Simulation summary

With GGA-PBEsol, we obtain for tetragonal In$_{3}$PAs$_{2}$ (I$\bar{4}$m2, no. 119) a calculated VBM–CBM gap of 0.0 eV. Experimentally, In3PAs2 (alloy, F-43m) has a band gap of 0.7 eV (0 K, transmission edge and photoluminescence).
Calculations on orthorhombic Al$_{4}$SiO$_{4}$ (Cmc2$_{1}$, no. 36) with SevenNet-l3i5 (machine-learned potential) yield a B$_{0}$ of 71 GPa.
With HSE, we obtain for Zn4PbGeO8 (C2/m) a calculated smallest valence-to-conduction band gap at the same k-point of 2.277 eV and a median optical transition energy of 10.42 eV.
Calculations on Sr4Bi2O (I4mm) with GGA-PBEsol yield a B$_{0}$ of 38 GPa.
Calculations on trigonal ordered In$_{0.25}$Ga$_{0.75}$As$_{0.75}$Sb$_{0.25}$ (P3m1, no. 156) with r²SCAN yield an elastic stiffness c44 of 29.40 GPa, a Poisson's ratio (Hill) of 0.259, a theoretical Vickers hardness (H$_{v}$, empirical model) of 5.291 GPa, a polycrystalline P-wave velocity of 4.461 km/s, a transverse acoustic velocity v$_{T}$ in polycrystalline form of 2.545 km/s and a Debye characteristic temperature from elastic data of 285.2 K.
With PET-OMat-S (machine-learned potential), we obtain for tetragonal ordered W$_{2.5}$Mo$_{0.5}$Ni (P$\bar{4}$m2, no. 115) an average volume per atom of 15 Å^3/atom.
With r²SCAN, we obtain for trigonal WHfSi$_{2}$C$_{4}$ (P3m1, no. 156) (P3m1 ordered phase, 30% dissimilar pairs) a formation enthalpy of 0.0 eV per atom.
With GGA-PBEsol, we obtain for Nb2Ge (I4/mcm) an elastic stiffness c33 of 277.7 GPa, an elastic stiffness c44 of 108.0 GPa, a Poisson's ratio (Hill) of 0.287, a polycrystalline P-wave velocity of 6.112 km/s, a transverse acoustic velocity v$_{T}$ in polycrystalline form of 3.342 km/s and a Debye characteristic temperature from elastic data of 434.5 K.
With GGA-PBEsol, we obtain for trigonal CuNiRh$_{4}$ (P3m1, no. 156) (-2.4% strain applied along the [0001] axis) a unit-cell parameter a of 2.670 angstrom, a lattice parameter c of 12.37 angstrom, a calculated density of 11.60 g/cm^3, a ⟨d$_{NN}$⟩ of 2.555 angstrom, a minimum first-shell coordination distance d$_{min}$ of Ni of 2.509 angstrom and a maximum distance from Ni to its first-shell neighbors of 2.670 angstrom.
With r²SCAN+D3(BJ), we obtain for TiTaSTe3 (P3m1) a calculated density of 7.086 g/cm^3, a ⟨d$_{NN}$⟩ of 2.667 angstrom, a unit-cell parameter a of 3.631 angstrom, a lattice parameter c of 13.21 angstrom and a Ti-site bond length averaged over the 6 nearest neighbours of 2.738 angstrom.
Calculations on orthorhombic AgScBaTe$_{3}$ (Cmcm, no. 63) with PET-OMAD-S (machine-learned potential) yield a lowest zone-center optical phonon frequency (negative if imaginary) of 36.55 1/cm.
With GGA-PBEsol, we obtain for tetragonal BiYO$_{4}$ (I4$_{1}$/amd, no. 141) (remark: without LO-TO splitting) a maximum zone-center phonon frequency (no LO-TO splitting) of 684 1/cm.
With BEEF-vdW, we obtain for hexagonal ordered Hg$_{0.5}$Zn$_{0.5}$S$_{0.5}$Se$_{0.5}$ (P6$_{3}$mc, no. 186) a calculated VBM–CBM gap of 0.2 eV.
Calculations on orthorhombic Nb$_{2}$O$_{5}$ (Pmma, no. 51) with GGA-PBEsol yield a directional harmonic mean hole mass ⟨1/m$_{h}$*⟩⁻¹ of 1.737 m_e.
Calculations on hexagonal Ni$_{2}$Co$_{3}$Ba (P6/mmm, no. 191) with PET-OMat-S (machine-learned potential) yield a B$_{0}$ of 82 GPa.
With PBEsol+DMFT, we obtain for Mn3GeTe4 (I-42m) (remark: not the ground state) a largest long-lived d-shell local moment in the paramagnetic state of 4.808 Bohr magnetons and a maximum equal-time d-shell moment of 4.828 Bohr magnetons.